Q: What does PBE+D3(BJ) give for S2Se4Sn3 (space group C2/m) (C2/m configuration, 33% heteroatomic pairs)?
A: The formation energy is -0.42 eV per atom.

Task: estimate the DFT-PBE result for Bi2FeInO6 (space group R3).
Answer: crystallographic density Dx 8.102 g/cm³, avg. NN distance rNN 2.107 angstrom, length of lattice vector a 5.778 angstrom, length of lattice vector c 14.56 angstrom and mean In-site bond distance (CN = 6) 2.217 angstrom

Task: estimate the MACE-MPA-0 (machine-learned potential) result for MnAl2B6 (space group R-3m).
Answer: average volume per atom 8.1 A^3/atom

Task: estimate the SCAN result for ZnSnN2 (space group R-3m).
Answer: calculated minimum vertical band gap 0.979 eV

Task: estimate the PET-OMAD-S+D3(BJ) (machine-learned potential) result for BiSbTe3 (space group P21/m).
Answer: polycrystalline shear modulus in the Voigt-Reuss-Hill approximation 20.23 GPa, Young's modulus (Voigt–Reuss–Hill average) 52.71 GPa and νH 0.303

Task: estimate the DFT-r2SCAN result for ordered GaP0.25As0.75 (space group Amm2).
Answer: distance from phosphorus to the furthest atom in its first coordination sphere 2.401 angstrom

Task: estimate the rVV10 result for ordered W0.25Mo0.75O3 (space group Pm).
Answer: effective mass of electrons 0.96 m_e

Task: estimate the DFT-PBEsol result for Ag2AuCd (space group Fm-3m).
Answer: N(E) within ~0.2 eV of EF 0.277 states/eV per atom and average Fermi velocity 13.58 10⁵ m/s

Q: What does DFT-PBE give for iron(II) oxide (space group Fm-3m)?
A: The N(E) within ~0.2 eV of EF is 0.660 states/eV per atom, the average Fermi velocity is 3.111 10⁵ m/s, the spin polarisation in the vicinity of the Fermi level is -99.51 % and the largest single-site spin moment (m_max) is 3.462 μ_B.
Measurements on it find an ordered moment of 4.03 μB (for Fe, for the composition Fe₀.₉₉O, at 8 K, by neutron diffraction, on a powder).

Q: What does DFT-PBEsol give for zinc-blende ZnSe (uniaxial [111] strain of -2%)?
A: The average volume per atom is 22.2 A^3/atom.
Measurements on unstrained ZnSe (F-43m) find a volume of 22.76 Å³/atom (diffraction).

Q: What does DFT-PBEsol give for Co2Cu (space group P-3m1) ((0001) biaxial strain, ε = +3%)?
A: The calculated bandgap energy is 0.00 eV.

Task: estimate the DFT-PBE result for As2Ge2STe4 (space group Cm).
Answer: crystallographic density Dx 5.346 g/cm³, avg. NN distance rNN 2.615 angstrom, length of lattice vector a 13.44 angstrom, length of lattice vector b 5.759 angstrom, length of lattice vector c 9.459 angstrom and β (conventional cell) 134.7 °

Task: estimate the PBE+U result for HfZrGe2O8 (space group I-4m2).
Answer: effective mass of electrons 0.50 m_e

Task: estimate the DFT-PBEsol result for FHfN (space group F-43m).
Answer: bulk modulus 226 GPa

Task: estimate the GFN1-xTB (tight binding) result for AlAs3Ga5P3 (space group Pm) ((010) biaxial strain, ε = +2.4%).
Answer: energy difference ΔE with respect to the unstrained lattice 10.22 meV/atom and average of the two in-plane principal stresses (tension taken as positive) 2.915 GPa

Task: estimate the revPBE result for In2GaAs3 (space group Imm2) (remark: without LO-TO splitting).
Answer: highest phonon wavenumber at q = 0 (without LO–TO splitting) 234 1/cm

Q: What does DFT-PBEsol give for Ga3N4Y (space group P3m1)?
A: The crystallographic density Dx is 5.717 g/cm³, the avg. NN distance rNN is 1.978 angstrom, the length of lattice vector a is 3.308 angstrom, the length of lattice vector c is 10.86 angstrom and the mean Y-site bond distance (CN = 4) is 2.172 angstrom.

Q: What does DFT-PBE give for ordered Sn0.5Ge0.5 (space group I-4m2) ((110) biaxial strain, ε = -0.5%)?
A: The N(E) within ~0.2 eV of EF is 0.453 states/eV per atom, the average Fermi velocity is 12.24 10⁵ m/s, the energy difference ΔE with respect to the unstrained lattice is 0.538 meV/atom and the average of the two in-plane principal stresses (tension taken as positive) is -0.597 GPa.

Q: What does DFT-r2SCAN give for rock-salt scandium nitride (sheared by +3.38% between the [110] and [001] axes)?
A: The softest optical mode frequency at q = 0 (negative if unstable) is 298.2 1/cm.

Task: estimate the GFN1-xTB (tight binding) result for SSeW (space group Cm) ((100) biaxial strain, ε = +1.6%).
Answer: average volume per atom 18.4 A^3/atom

Task: estimate the DFT-PBEsol result for HNaO6V2 (space group R3) (remark: doubtful).
Answer: effective mass of electrons 2.62 m_e

Task: estimate the DFT-r2SCAN result for Mg4SnSiO8 (space group F-43m) (remark: doubtful).
Answer: directionally averaged hole effective mass (harmonic mean) 3.482 m_e

Q: What does PBE+U give for Li3O13V6 (space group C2/m)?
A: The total magnetic moment per atom is 0.32 μB per atom.

Task: estimate the PBE+D3(BJ) result for zinc chloride (space group Ibam) (remark: doubtful).
Answer: directionally averaged hole effective mass (harmonic mean) 1.202 m_e